Simulation summary

α-tantalum hemicarbide, biaxially strained by -1% in the (0001) plane; DFT (PBEsol); mean atomic volume: 13 A^3/atom; vs measured: unstrained Ta2C (P-3m1): volume 13.77 Å³/atom (293 K, diffraction)
NbS2F [Amm2]; vdW-DF-cx; mean atomic volume: 24 A^3/atom
rhombohedral In3AlO6 [R3, No. 146], uniaxial [0001] strain of -1.6%; SevenNet-l3i5 (machine-learned potential); mean atomic volume: 12 A^3/atom
tetragonal Pb2AlNbO6 [P4/mmm, No. 123]; DFT (PBEsol); mean atomic volume: 12 A^3/atom
TiMo [Cmmm], -1% biaxial strain in the (001) plane; EAM (force field) (remark: doubtful: it relaxed to a cell whose proportions differ from the given one's by over 8%); mean atomic volume: 16 A^3/atom
cubic CuWO3 [Pm-3m, No. 221]; DFT (PBEsol); mean atomic volume: 12 A^3/atom
trigonal TaHfN [P31m, No. 157]; PET-OMAD-S (machine-learned potential); mean atomic volume: 14 A^3/atom
TaBiV2O10 [Pm], at 2 GPa; DFT (PBE); mean atomic volume: 14 A^3/atom
rhombohedral YLuSe2F2 [R-3m, No. 166], biaxially strained by +1.6% in the (0001) plane; r2SCAN+D3(BJ); mean atomic volume: 21 A^3/atom
orthorhombic In2GaP2As [Imm2, No. 44]; PET-OMAD-S (machine-learned potential); mean atomic volume: 24 A^3/atom
monoclinic In3AlSb3As [Pm, No. 6], uniaxial [010] strain of +2.4%; DFT (PBE); mean atomic volume: 33 A^3/atom
ZnS [P63mc], +0.8% biaxial strain in the (0001) plane; PET-MAD-S 1.6+D3(BJ) (machine-learned potential); mean atomic volume: 19 A^3/atom; vs measured: unstrained ZnS (16-layer polytype, P63mc): volume 19.78 Å³/atom (diffraction)